According to MACE-MPA-0 (machine-learned potential), RbNaTiO₃ in C2/c, monoclinic has a mean atomic volume of 15.5 Å3/atom. At the DFT-r2SCAN level, a LiTiO₂(001) slab in I4₁/amd, tetragonal (film 8.4 angstroms in thickness) shows a calculated VBM–CBM gap of 0.00 eV. At the DFT-PBE level, the (001) surface of Ti3CuAl2 in P2/m (20.4 Å film) shows an E_surf of 1.75 J m⁻². According to optB88-vdW, TaNbMoWSe₈ in Pmm2, orthorhombic has a density of states N(E) averaged over approximately EF ± 0.4 eV of 0.384 states/eV per atom, a frequency of the highest optical mode at Γ in the computed cell of 311.4 cm⁻¹ and an alloy formation enthalpy from the Pmm2 parent compounds TaNbW₂Se₈ and TaNbMo₂Se₈ of -2.332 meV atom⁻¹. At the DFT-HSE06 level, the point defect Zn_Ga in a sheet of GaAlO₃ (substituted fraction x = 1/7) shows a calculated largest gap near EF of 3.422 eV, a calculated E_gap (HOMO-LUMO) of 0.000 eV, a total magnetization of the cell of 1 μB and a max. atomic spin moment ms of 0.178 μB. According to DFT-PBE, the (11-20) surface of CoAgAl4 in R-3m (4.1 Å film) has a WF of 4.01 eV. According to DFT-r2SCAN, a (001) surface slab of ZrGeO₄ (thickness: approx. 10 Å) has a CBM depth below vacuum of 3.37 eV. According to DFT-PBE, a TiCoSi(101̄0) slab in P6̄2m, hexagonal (film 10.4 angstroms in thickness) has an avg. NN distance rNN of 2.412 Å, a film thickness measured between the outermost atomic centers of 9.314 Å and a min. internuclear distance of 2.299 Å. At the PBE+D4 level, BiSb₃Se₂Te₄ in Cm, monoclinic shows a mean atomic volume of 30.7 Å3/atom. At the EAM (force field) level, Cu₅Al in P2/m, monoclinic shows a mean atomic volume of 12.6 Å3/atom. According to PET-OMat-S+D3(BJ) (machine-learned potential), BaSbBr in Fdd2 has a G_VRH of 9.65 GPa, an E_Hill of 25.76 GPa, a VRH Poisson's ratio of 0.335, a polycrystalline longitudinal sound velocity of 2.813 km s⁻¹, a polycrystalline transverse sound velocity of 1.401 km s⁻¹ and a θD from elastic constants of 139.0 K. At the r²SCAN+D3(BJ) level, the point defect As_Te (site 2 of 4) in 1T'-MoTe₂ (12.5% As substitution) shows a lattice parameter a of 6.352 Å, a lattice parameter b of 3.471 Å, a unit-cell parameter c of 13.53 Å, a mean dopant-site bond length (CN = 3) of 2.634 Å and a ΔV/V (per-atom volumes) of -3.294 %. In the lab, InAs0.50Sb0.50 (alloy, zinc blende, F-43m) shows a band gap of 0.11 eV (film, 5 K, magneto-infrared transmission). According to AM05, an In₂AsSb(112̄0) slab in P3m1, trigonal (film 8.9 angstroms in thickness) has a calculated VBM–CBM gap of 0.98 eV. According to PET-OMAD-S (machine-learned potential), Al5InP5As in R3 has a polycrystalline transverse sound velocity of 3.506 km s⁻¹ and a θD from elastic constants of 418.2 K. Experimentally, TiSi2 (Cmcm) has a = 3.55, b = 13.49, c = 3.55 Å (film, X-ray diffraction, on the paper's own axes). At the DFT-PBEsol level, C49 TiSi2 in Cmcm shows a lattice parameter a of 3.516 Å, a lattice parameter b of 13.35 Å and a unit-cell parameter c of 3.556 Å. At the PBE+rVV10L level, a sheet of Fe2AsI in P4mm (1 layer) (remark: doubtful) shows a WF of 5.22 eV.